Calculated properties

With vdW-DF3-opt2, we obtain for SrI2 (P-3m1) a volume per atom of 44.3 A^3/atom. In the lab, SrI2 (Pbca) shows a volume of 41.45 Å³/atom (diffraction). Calculations on CuP2O6 (I4122) with PBE yield a calculated direct band gap of 1.05 eV. With r2SCAN, we obtain for ThRhGe (P-6m2) a density ρ of 10.71 g/cm³, an energy relative to the most stable decomposition products of 24 meV atom⁻¹, a cohesive energy of 6.04 eV atom⁻¹ and a DOS(EF) of 0.73 per eV per atom. With r2SCAN, we obtain for AcMnSi (I41md) a maximum on-site magnetic moment of 3.85 Bohr magnetons, a magnetisation μ0M of 0.00 T and an energetic preference for ferromagnetism over the lowest-lying alternative ordering of -21 meV per magnetic atom. Calculations on BaMnSbF (P4/nmm) with r2SCAN yield an E_f of -2.09 eV atom⁻¹. Calculations on Be(H2PO2)(OH) (I212121) with PBE yield a net magnetic moment μ of 0.00 μ_B/atom. With r2SCAN, we obtain for SrLaMn2O6 (R32) a net magnetic moment μ of 0.70 μ_B/atom. Calculations on Na2GeN2 (Ibam) with an optimally tuned hybrid (PBE-based) yield a tuned percentage of short-range HF exchange of 21.7 % and a Wannier function spread (tuning orbital) of 1.53 Å². Calculations on Na2Be2AsP (P4mm) with HSEsol yield a calculated band gap of 2.03 eV. Calculations on NaSi2BO6 (C2) with r2SCAN yield a volume per atom of 11.9 A^3/atom. With DD-r2SCANH with spin-orbit coupling, we obtain for AgAuS (Cmcm) an offset of the lowest direct gap above the band gap computed with DD-r²SCANH of 0.79 eV. Calculations on MnNi2 (Pnma) with r2SCAN (remark: the magnetic order is undecided) yield a maximum on-site magnetic moment of 3.57 Bohr magnetons, a magnetisation μ0M of 1.70 T, an absolute DOS spin polarization at EF of 54 % and an energetic preference for ferromagnetism over the lowest-lying alternative ordering of 0.3 meV per magnetic atom. Calculations on MgAgIn (F-43m) with r2SCAN yield a volume per atom of 22.8 A^3/atom. With r2SCAN, we obtain for Cs2Te (Fm-3m) a density ρ of 3.63 g/cm³ and a cohesive energy of 2.45 eV atom⁻¹. When Cs2Te (Pnma) is measured, the density is 4.3 g/cm³ (pycnometric). With r2SCAN+rVV10, we obtain for Cs3SbBr6 (R-3c) an E_f of -1.53 eV atom⁻¹. With r2SCAN+D4, we obtain for C2H4O2Se2 (P21) a net magnetic moment μ of 0.00 μ_B/atom.